## InAlP<sub>2</sub> in P3m1, neutral aluminum monovacancy, 36-atom cell
GGA-PBEsol results
remark: doubtful
total spin magnetic moment of the cell: 0.478 μB
largest on-site spin moment: 0.056 μB

## Al<sub>2</sub>PAs in R3m, under +4.5% of biaxial strain in the (0001) plane ({111} on the underlying cubic axes)
GGA-PBE results
computed largest energy gap near the Fermi level: 1.237 eV
computed HOMO-LUMO energy gap ΔE<sub>HL</sub>: 1.237 eV

## Na<sub>2</sub>BiSbO<sub>4</sub> in C2
DFT-LDA results
hole conductivity effective mass (directional harmonic mean): 1.003 m_0

## TeO<sub>2</sub> (tellurium(IV) oxide) in P4<sub>3</sub>2<sub>1</sub>2, phosphorus incorporated on the oxygen sublattice, 1 in 16
HSE06 hybrid DFT results
computed largest energy gap near the Fermi level: 1.061 eV
computed HOMO-LUMO energy gap ΔE<sub>HL</sub>: 0.953 eV
total spin magnetic moment of the cell: 1 μB
largest on-site spin moment: 0.345 μB
measured: undoped TeO2 (P41212): band gap 3.58 eV (powder, 295 K, diffuse reflectance)

## Ru<sub>2</sub>Pt(0 1 0) surface in Immm, 7.6 Å film
LDA+SOC results
remark: doubtful: it includes the strain energy of another functional's geometry
surface energy γ: 3.40 J/m^2

## In<sub>2</sub>Ga<sub>3</sub>As<sub>5</sub> in Cm, lead incorporated on the indium sublattice (site 1 of 2), 1 in 6
r2SCAN+rVV10 results
remark: doubtful
substitution energy E<sub>sub</sub>: 1.45 eV

## Ga<sub>2</sub>PSb(11-20) surface in R3m, 4.1 Å film
GGA-PBE results
surface energy γ: 0.35 J/m^2

## PbSnSTe(11-20) surface in R3m, 4.3 Å film
HSE06 hybrid DFT results
ionisation energy: 4.99 eV

## rutile VO2 in P42/mnm
GGA-PBEsol results
density of states within about 0.2 eV of the Fermi energy: 0.502 states/eV per atom
spin polarization P close to the Fermi level: 82.19 %
largest on-site spin moment: 0.794 μB

## RuCuBC(0 1 0) surface in Amm2, 5.3 Å film
GGA-PBEsol results
E<sub>vac</sub> − E<sub>F</sub>: 5.06 eV

## AlBN2 in P3m1, (11-20) surface, 4.3 Å film
GGA-PBE results
ionisation energy: 4.92 eV

## HfTaMoNb<sub>2</sub>C<sub>5</sub> in Imm2
GGA-PBEsol results
remark: doubtful: it includes the strain energy of another functional's geometry
formation enthalpy: -0.58 eV atom⁻¹

## ZrTiSe<sub>4</sub> in P2/m, freestanding sheet, 3 layers
PBE+D3(BJ) results
Fermi-level density of states: 0.162 states/eV per atom

## Ta<sub>3</sub>Nb<sub>3</sub>P<sub>4</sub>N<sub>2</sub> in C2
GGA-PBE results
TaNbP<sub>2</sub>–TaNbN<sub>2</sub> mixing energy (C2 endmembers as reference): 254.3 meV/atom

## CsReN<sub>2</sub>F<sub>2</sub>(0 0 1) surface in C2/c, 6.1 Å film
GGA-PBE results
remark: doubtful: it includes the strain energy of another functional's geometry
surface energy γ: 0.07 J/m^2

## chalcopyrite CGSe(1 1 0) surface in I-42d, 7.9 Å film
vdW-DF2 results
ionisation energy: 5.31 eV

## Ni<sub>2</sub>InSb(1 0 0) surface in Pmn2<sub>1</sub>, 5.7 Å film
GGA-PBE results
surface energy γ: 1.06 J/m^2

## zinc-blende aluminum monophosphide
GGA-PBEsol results
computed energy band gap: 1.45 eV
measured: band gap 2.5 eV

## TaWGe<sub>2</sub>Si<sub>2</sub> in C2/m
PET-OMAD-S (machine-learned potential) results
modulus of rigidity (Hill average): 133.5 GPa
E<sub>Hill</sub>: 321.6 GPa

## wurtzite tin monocarbide
GGA-PBEsol results
a: 3.549 Å
c lattice constant: 5.810 Å
crystallographic density D<sub>x</sub>: 6.851 g/cm^3
average nearest-neighbor distance: 2.173 Å
shortest distance between non-H atoms: 2.173 Å

## HInO<sub>2</sub>(1 0 0) surface in Pmn2<sub>1</sub>, 4.9 Å film
revPBE+D3(BJ) results
ionisation energy: 5.87 eV

## B20 cobalt monosilicide(0 0 1) surface, 8.8 Å film
DFT-LDA results
E<sub>vac</sub> − E<sub>F</sub>: 4.75 eV
measured: CoSi (P213): work function 4.87 eV (polycrystal)

## InGa<sub>2</sub>PAs<sub>2</sub> in Cm, silicon incorporated on the phosphorus sublattice, 1 in 5
PET-MAD-S 1.6 (machine-learned potential) results
substitution energy E<sub>sub</sub>: 1.51 eV

## Mo<sub>3</sub>CrN<sub>4</sub> in P-3m1
r2SCAN meta-GGA results
remark: doubtful
formation enthalpy: -0.50 eV atom⁻¹

## Cu<sub>5</sub>SbAsO<sub>10</sub> in P1
MACE-MPA-0 (machine-learned potential) results
Debye temperature Θ<sub>D</sub> from the average sound velocity: 303.9 K

## MnCo in P-6m2
GGA-PBEsol results
density of states within about 0.2 eV of the Fermi energy: 1.297 states/eV per atom
mean magnitude of the group velocity on the Fermi surface: 3.190 10⁵ m/s

## CuCo2BiO4 in P-1, Pd substituting for Cu, 1 in 4
GGA-PBEsol results
a: 2.935 Å
unit-cell edge length b: 4.844 Å
c lattice constant: 6.550 Å
mean dopant–neighbour distance over the 2 closest atoms: 2.196 Å
ΔV<sub>atom</sub>/V<sub>atom</sub>: 0.328 %

## zinc-blende cadmium monosulfide(1 1 0) surface in F-43m, 10.3 Å film
DFT-LDA results
ionisation energy: 6.01 eV
measured: CdS (phase not stated): ionisation energy 6.7 eV (single crystal, (110) face, 1x1 surface)

## Ta<sub>2</sub>O<sub>5</sub> (ditantalum pentoxide) in Pmmn, (0 1 0) surface, 13.1 Å film
GGA-PBE results
electron affinity: 4.43 eV
measured: Ta2O5 (phase not stated): electron affinity 3.3 eV

## Ga<sub>2</sub>TeSe in R3m
optB88-vdW results
remark: doubtful: the gap is so narrow that the bands may be inverted
m<sub>e</sub>*: 0.07 m_0

## Mg3ZnGe4O12 in C2
MACE-MPA-0 (machine-learned potential) results
bulk modulus K: 115 GPa

## Ge3Si3N8 in R-3m
GGA-PBE results
bulk modulus K: 255 GPa